DFT results

[r2SCAN] KBiIrO6 [Imm2]: maximum local magnetic moment = 0.94 μB, magnetization = 0.00 T, energy of the lowest non-ferromagnetic order relative to the ferromagnetic state = -36 meV per magnetic atom
[r2SCAN] tetragonal Mo5Ti15N19 [P4/m, #83]: maximum local magnetic moment = 0.59 μB, magnetization = 0.00 T, absolute spin polarisation at the Fermi level = 0.00 %, energy of the lowest non-ferromagnetic order relative to the ferromagnetic state = -26 meV per magnetic atom
[r2SCAN] orthorhombic Co2SiN3 [Cmc21, #36]: maximum local magnetic moment = 2.11 μB, magnetization = 0.00 T, absolute spin polarisation at the Fermi level = 0.00 %, energy of the lowest non-ferromagnetic order relative to the ferromagnetic state = -243 meV per magnetic atom
[r2SCAN] trigonal Sn4Ir5I2 [P-3m1, #164] (remark: the magnetic order is undecided): maximum local magnetic moment = 0.28 μB, magnetization = 0.06 T, absolute spin polarisation at the Fermi level = 10 %, energy of the lowest non-ferromagnetic order relative to the ferromagnetic state = -1 meV per magnetic atom
[r2SCAN] Y2Ir2O7 [Fd-3m]: maximum local magnetic moment = 0.50 μB, magnetization = 0.18 T, absolute spin polarisation at the Fermi level = 88 %, energy of the lowest non-ferromagnetic order relative to the ferromagnetic state = 7 meV per magnetic atom
[r2SCAN] tetragonal VMn4N5 [I4/mmm, #139]: maximum local magnetic moment = 3.31 μB, magnetization = 0.00 T, absolute spin polarisation at the Fermi level = 0.00 %
[r2SCAN+U] KLiCa2Mg2Mn2V2(PO4)6 [P1] (remark: the magnetic order is undecided): maximum local magnetic moment = 4.33 μB, magnetization = 0.10 T, energy of the lowest non-ferromagnetic order relative to the ferromagnetic state = -7 meV per magnetic atom
[r2SCAN] monoclinic Co3MnB4 [Pm, #6]: maximum local magnetic moment = 2.19 μB, magnetization = 0.42 T, absolute spin polarisation at the Fermi level = 64 %, energy of the lowest non-ferromagnetic order relative to the ferromagnetic state = 12 meV per magnetic atom [measured: Co0.75Mn0.25B (alloy, Pnma): saturation moment per atom = 0.2646 μB (VSM)]
[r2SCAN+rVV10] NaSc6RuI12 [P1]: maximum local magnetic moment = 0.26 μB, magnetization = 0.05 T
[r2SCAN] tetragonal Pt3Mo [I4/mmm, #139]: maximum local magnetic moment = 0.43 μB, magnetization = 0.10 T, absolute spin polarisation at the Fermi level = 1 %, energy of the lowest non-ferromagnetic order relative to the ferromagnetic state = 6 meV per magnetic atom
[r2SCAN] orthorhombic thallium iridate [Imma, #74] (remark: the magnetic order is undecided): maximum local magnetic moment = 0.52 μB, magnetization = 0.16 T, absolute spin polarisation at the Fermi level = 48 %, energy of the lowest non-ferromagnetic order relative to the ferromagnetic state = 2 meV per magnetic atom
[r2SCAN] tetragonal Ga4ZnMn3 [P4/mmm, #123]: maximum local magnetic moment = 3.47 μB, magnetization = 0.00 T, absolute spin polarisation at the Fermi level = 0.00 %, energy of the lowest non-ferromagnetic order relative to the ferromagnetic state = -68 meV per magnetic atom